Computed values

tetragonal TaNbC2 (P4/mmm, No. 123), Ti_Ta, dopant: Ti, 12.5%
functional: PBE
density of states within about 0.4 eV of the Fermi level: 0.335 states/eV per atom

cubic Li2AgCd(100) surface (F-43m, No. 216), 4.6 Å thick layer
functional: PBE+D3
work function: 3.48 eV

ZrO2 (Pca21), (100) surface, 5.3 Å film
functional: r2SCAN
ionization energy: 7.62 eV

orthorhombic AsSbSe3 (Pnma, No. 62), Sn_Sb, 1 in every 8 substituted
functional: r²SCAN+rVV10
remark: doubtful: it includes the strain energy of another functional's geometry
substitution energy: 0.31 eV

tetragonal LaOH (P4/nmm, No. 129), N_O, 1 in every 8 substituted
functional: r2SCAN
computed gap between filled and empty levels: 0.574 eV

rubidium bromide, (001) film, thickness ≈ 10 Å
functional: HSE06
electron affinity: 1.27 eV

wurtzite indium mononitride(10-10) surface, 12.2 Å thick layer
functional: LDA
computed band gap: 0.22 eV
experiment: bulk InN (P63mc): band gap 0.7 eV (photoluminescence)

FeCo6Pt7 (P4/mmm), Pb substituting for Pt (site 3 of 4), 14.3% Pb
functional: r2SCAN
density of states within about 0.4 eV of the Fermi level: 0.805 states/eV per atom
spin polarisation near the Fermi level: -64.32 %
net spin moment of the cell: 17.87 μB
largest spin moment on one atom: 3.320 μB

B9GeAl2Sb12 (Cm), close pair
functional: r2SCAN
remark: doubtful: the cells may differ in a second way, such as a distortion that only some of them made, so their differences needn't come from the stated change
density of states within about 0.4 eV of the Fermi level: 0.145 states/eV per atom

trigonal HfSeTe (P3m1, No. 156), V_Hf^0, supercell size: 27 atoms
functional: r²SCAN+D3(BJ)
mean outward shift of the defect site's first shell of neighbours: 0.135 Å
largest shift of a host atom: 0.486 Å

Ga5P3As2 (R3m), (11-20) surface, 7.9 Å film
functional: LDA
electron affinity: 4.18 eV

Cd3SeTe2 (Cm)
functional: r2SCAN
formation energy: -0.61 eV/atom

orthorhombic nickel monosilicide(010) surface (Pnma, No. 62), 10.2 Å thick layer
functional: PW91
density of states within about 0.2 eV of the Fermi level: 0.360 states/eV per atom

monoclinic GaNbS2Se2 (Pm, No. 6)
functional: r²SCAN+D3(BJ)
remark: doubtful: the gap is so narrow that the bands may be inverted
mean electron effective mass: 0.25 m_e

cubic Sn4Te3S (Pm-3m, No. 221)
functional: r2SCAN
remark: doubtful
shear modulus (Hill average): 30.05 GPa
Young's modulus (Hill average): 74.16 GPa
Poisson's ratio (Hill average): 0.234
longitudinal speed of sound in a polycrystal: 3.782 km/s
transverse speed of sound in a polycrystal: 2.229 km/s
elastic Debye temperature: 235.3 K

monoclinic W2MoSi6 (C2/m, No. 12)
functional: PBE
volume: 13.7 Å³/atom

gold, (311) film, about 12 Å thick, with aluminum in place of the outermost gold
functional: PBE
density of states within about 0.2 eV of the Fermi level: 0.344 states/eV per atom

tetragonal ScInN2(110) surface (P4/mmm, No. 123), 4.6 Å thick layer
functional: PBEsol
electron affinity: 3.83 eV

HfZrO4 (Pmmn), (100) surface, 5.3 Å film
functional: PBE
ionization energy: 4.57 eV

trigonal dipalladium silicide (P31m, No. 157)
functional: PBE
density of states within about 0.4 eV of the Fermi level: 0.198 states/eV per atom

monoclinic CoNiAl2(100) surface (P2_1, No. 4), 9.1 Å thick layer
functional: optB88-vdW
density of states within about 0.2 eV of the Fermi level: 0.587 states/eV per atom

Ga2AlAs3 (Imm2), (100) surface, 6.0 Å film
functional: HSE06@PBE
computed smallest direct gap: 1.368 eV

Bi2ScAlO6 (I4/m)
functional: SevenNet-0 (machine-learned potential)
volume: 12.1 Å³/atom

GeSi4C5 (Cm)
functional: PBE
volume: 10.8 Å³/atom